First-principles data

| crystal | space group | experiment | functional | B_0 [GPa] |
|---|---|---|---|---|
| Gd₅Sc₃O₁₂ | P-1, #2 | - | r2SCAN meta-GGA | 166 |
| Sr₂BeAl | R3m, #160 | - | DFT-LDA | 21 |
| InSn₂Sb | I-42d, #122 | - | r2SCAN+rVV10 | 42 |
| Ho₃Ni₂TaO₉ | P2₁/c, #14 | - | r2SCAN+U | 181 |
| Cd2Si3Se7S | Cm | - | r2SCAN meta-GGA | 16 |
| elpasolite K₂NaAlH₆ | - | - | r2SCAN+rVV10 | 31 |
| ScW₂C₃ | C2/m, #12 | - | r2SCAN meta-GGA | 311 |
| Zr₂BeSi₂As₂ | P-4m2, #115 | - | DFT (PBEsol) | 121 |
| CdIn₂S₄ (cadmium indium sulfide) | P-42m, #111 | CdIn2S4 (Fd-3m): bulk modulus = 78 GPa (powder, high-pressure X-ray diffraction) | r2SCAN meta-GGA | 38 |
| Li₇V₂O₆F₃ | C2/m, #12 | - | r2SCAN+U | 102 |
| Ca₂Pr₄Zn₃ | I4/mmm, #139 | - | r2SCAN meta-GGA | 35 |
| VO2 | I4/m | VO2 (monoclinic M1, P21/c): bulk modulus = 194 GPa (single crystal, 300 K, single-crystal XRD equation of state) | r2SCAN+U | 148 |
| 2H-silicon carbide | - | SiC (β (3C), F-43m): bulk modulus = 211 GPa (298 K, from elastic constants) | r2SCAN+rVV10 | 230 |
| GdAu₃O₆ | P6₃/mmc, #194 | - | r2SCAN meta-GGA | 124 |
| ordered Ba₀.₅Ca₀.₅CdSnP₂ | R3m, #160 | - | r2SCAN meta-GGA | 51 |
| YAlGe | P6₃/mmc, #194 | - | r2SCAN meta-GGA | 81 |